Computed values

| Crystal | Space group | Theory | Result | experimental value |
|---|---|---|---|---|
| chalcopyrite MnGeAs2 | - | HSEsol | calculated band-gap energy 1.69 eV | - |
| Ag3Ba4Ge20 | Pm-3n, cubic | optB86b-vdW | length of lattice vector a 10.883 Å | a = 10.847 Å (clathrate type I, 298 K) |
| Eu | Im-3m, cubic | r²SCAN+D4 | longitudinal acoustic velocity (v_L) 2.21 km s⁻¹; v_T 1.29 km s⁻¹; θ_Debye 118 K | Eu (phase not stated): Debye temperature 118 K (from elastic constants, value at 0 K) |
| Hg3Cs2S4 | Ibam, orthorhombic | PBEsol | calculated band-gap energy 1.75 eV | band gap 2.8 eV |
| orthorhombic Ag2SO4 | Fddd | vdW-DF-cx | volume per atom 13.6 A^3/atom | volume 13.40 Å³/atom (diffraction) |
| corundum-type V2O3 | R-3c, rhombohedral | PBE0 | elastic modulus C33 355 GPa; elastic modulus C44 97.5 GPa; elastic modulus C66 100 GPa | C33 332 GPa (trigonal, single crystal, 293 K, ultrasonic), C44 80 GPa (high-temperature metallic phase, 273 K) |
| Pb3Sc5 | P63/mcm, hexagonal | HSE06 | magnetic moment 0.00 μ_B/atom | - |
| perovskite ScNdO3 | - | HSEsol | elastic modulus C33 310 GPa; elastic modulus C44 93.8 GPa; elastic modulus C66 113 GPa | - |
| ZrSe3 | P21/m, monoclinic | revPBE | heat of formation -1.02 eV per atom | - |
| SrTa2O6 | Pnma | BEEF-vdW | length of lattice vector a 11.176 Å; lattice parameter b 7.708 Å; length of lattice vector c 5.693 Å | a = 11.013, b = 7.632, c = 5.621 Å (diffraction, on the paper's own axes) |
| orthorhombic PbCsBr3 | Pnma, orthorhombic | vdW-DF-cx | calculated lowest direct bandgap 1.99 eV | - |
| orthorhombic ZrCaO3 | - | optB88-vdW | G_iso 89.3 GPa; E_iso 225 GPa; polycrystalline Poisson's ratio ν 0.261; elastic modulus C11 300 GPa; elastic modulus C12 88.2 GPa; elastic modulus C13 115 GPa | Young's modulus 180 GPa (ceramic) |